DFT results

* Si2N2O in Cmc21, -0.5% uniaxial strain along [001]: PBEsol volume 12 Å³/atom [measured: unstrained Si2N2O (Cmc21): volume = 11.81 Å³/atom (diffraction)]
* BaMg2Cu2 in I4/mmm: optB88-vdW lowest optical phonon frequency at Γ (imaginary shown as negative) 97.63 1/cm
* SrMg2SbBi in P3m1: LDA elastic stiffness c13 23.79 GPa, elastic stiffness c33 69.19 GPa, elastic stiffness c44 30.05 GPa, Hill-averaged Poisson ratio 0.234, longitudinal sound velocity vl (polycrystalline) 3.850 km s⁻¹, transverse acoustic velocity vT in polycrystalline form 2.270 km s⁻¹
* magnesium metasilicate in R32: evGW0@r²SCAN computed band-gap energy 8.7 eV [measured: MgSiO3 (enstatite, Pbca): band gap = 8.8 eV (300 K, normal-incidence specular reflectance)]
* Cs2PuCl6 in P-3m1: HSE06 max. atomic spin moment ms 4.244 μ_B
* Cd3Pt2Au in P4/mmm: PBEsol mean density of states in a window of roughly ±0.4 eV centred on EF 0.277 states/eV per atom, highest Γ-point phonon frequency of the simulation cell 176.4 1/cm
* BiCuSeO in P4/nmm, pressurized to 3 GPa: M05-2X computed min. direct gap 4.539 eV
* CdZn2S2Se in I-4m2, pressurized to 1 GPa: r2SCAN mean κ_lat (T = 300 K) 11.69 W/(m·K), κL (⊥ c, 300 K) 13.21 W/(m·K), direction-averaged lattice contribution to the thermal conductivity at 300 K with every element isotopically pure 12.23 W/(m·K)
* Sr4Sn4AsP3 in Cm: r2SCAN (remark: doubtful) mean density of states in a window of roughly ±0.4 eV centred on EF 0.370 states/eV per atom
* In2SeBrCl3 in Fmm2: HSE06 computed band-gap energy 2.4 eV
* Pb4PtS4Se in R-3m: PBEsol bulk modulus K 71 GPa
* TaWMo4 in Cmmm, -3% (010) biaxial strain, out-of-plane dimension fixed: EAM (force field) lowest optical phonon frequency at Γ (imaginary shown as negative) 130.9 1/cm